| Formula | Symmetry | Case | Method | Remark | Result | lab value |
|---|---|---|---|---|---|---|
| YCu2BiO2Se2 | Cmm2 | P4mm order | HSE | - | volume 16.8 Å³/atom | - |
| Sr2Cu2SnGe3 | Amm2 | - | LAK | - | electronic DOS in a window of about ±0.2 eV centered on the Fermi energy 0.324 states/eV per atom | - |
| Fe2Ni3Pd4 | C2/m | - | HSE | - | electronic DOS in a window of about ±0.2 eV centered on the Fermi energy 0.327 states/eV per atom; spin polarisation near the Fermi level -42.56 %; max. atomic spin moment m_s 3.615 μB | - |
| Rb2SiAsP | Ima2 | lattice fixed to that of K2SiAsP | LAK | - | hole conductivity effective mass (directional harmonic mean) 0.774 m_e | - |
| P2O5 | P6_3/mmc | - | r2SCAN+D3(BJ) | - | volume 14.2 Å³/atom | P2O5 (Pnma): volume 11.50 Å³/atom (233 K, diffraction) |
| PtPd | Pmmn | - | LDA | - | electronic DOS in a window of about ±0.2 eV centered on the Fermi energy 1.935 states/eV per atom; mean Fermi velocity ⟨v_F⟩ 2.734 10⁵ m/s | - |
| Sn2BiTeSe3 | C2 | - | SevenNet-0 (machine-learned potential) | - | volume 32.0 Å³/atom | - |
| ZrRuFePb | F-43m | - | optPBE-vdW | - | elastic tensor component C44 77.09 GPa; Poisson's ratio (Hill) 0.299; longitudinal sound velocity v_l (polycrystalline) 4.869 km s⁻¹; aggregate shear-wave velocity V_S 2.607 km s⁻¹; Debye characteristic temperature from elastic data 337.2 K | - |
| RbKPb2Bi2 | P3m1 | - | r2SCAN+SOC | - | enthalpy of formation -0.38 eV atom⁻¹ | - |
| Mo2STe3 | P-3m1 | P3m1-ordered, unlike-pair fraction 14% | LDA | doubtful: a label or description may not fit the structure that was computed | relative energy taking the P3m1 atomic ordering with 22% unlike-species pairs as zero 4.413 meV atom⁻¹ | - |
| Cr7Ge | Pm-3 | - | mBEEF | - | theoretical E_gap 0.00 eV | - |
| SrMgO2 | Cmcm | - | RS-DDH | - | theoretical minimum direct band gap 6.330 eV | - |
| alpha-As | - | (0001) in-plane biaxial strain of +1.2% | PET-OMat-S+D3(BJ) (machine-learned potential) | without LO-TO splitting | top zone-centre optical mode 246 cm⁻¹ | As (R-3m): highest zone-centre phonon 256 cm⁻¹ (at room temperature, by Raman spectroscopy, on a single crystal) |
| Ba3ZnSe4 | R-3c | +1.6% uniaxial strain along [0001] | evGW@r2SCAN | - | theoretical minimum direct band gap 3.200 eV; median ħω of optical transitions 6.985 eV | - |
| PdPtNi4B2 | Amm2 | (001) in-plane biaxial strain of +0.8% | HSE | doubtful: it relaxed to a cell whose proportions differ from the given one's by over 8% | electronic DOS in a window of about ±0.2 eV centered on the Fermi energy 0.328 states/eV per atom; strain energy E_s 1.200 meV atom⁻¹; mean in-plane stress (negative in compression) 2.144 GPa | - |
| Mg2CoAl | P6_3/mmc | - | HISS | - | theoretical E_gap 0.00 eV | - |